Computed values

[PBEsol] LaNiO3 [P4/mbm, No. 127] (remark: doubtful): volume per atom = 11 Å3/atom; vs measured: LaNiO3 (R-3c): volume = 11.25 Å³/atom (diffraction)
[PBEsol] EuAuTeF [P4/nmm, No. 129]: D_calc = 9.877 g cm⁻³, mean nearest-neighbour distance = 2.692 Å, length of lattice vector a = 4.207 Å, cell length c = 9.413 Å, ⟨d_NN⟩ (Au site, 8-fold coordination) = 2.923 Å
[PBEsol] AuAg2Te2 [C2/m]: optical reflectivity at a wavelength of 589 nm = 54.24 %, refractive index at a wavelength of 589 nm = 2.676, imaginary part of the refractive index at 589 nm = 3.143, refractive index at a wavelength of 193 nm = 1.212, imaginary part of the refractive index at 193 nm = 1.781
[vdW-DF3-opt1] Zr2V2CN3 [Cmmm, No. 65], constrained to the Ti2V2CN3 lattice: DOS near E_F (about ±0.2 eV) = 0.486 states/eV per atom
[HSE06] CsRbIn2Br4 [P1]: computed VBM–CBM gap = 2.9 eV
[PBEsol] V8Ni [I4/mmm, No. 139] (remark: without LO-TO splitting): highest phonon wavenumber at q = 0 (without LO–TO splitting) = 312 1/cm
[PBEsol] WMo3O8 [Immm], on the lattice of WTi3O8: computed VBM–CBM gap = 0.0 eV
[r2SCAN+rVV10] Ge3Si6C5 [R3m, No. 160]: DOS near E_F (about ±0.4 eV) = 0.237 states/eV per atom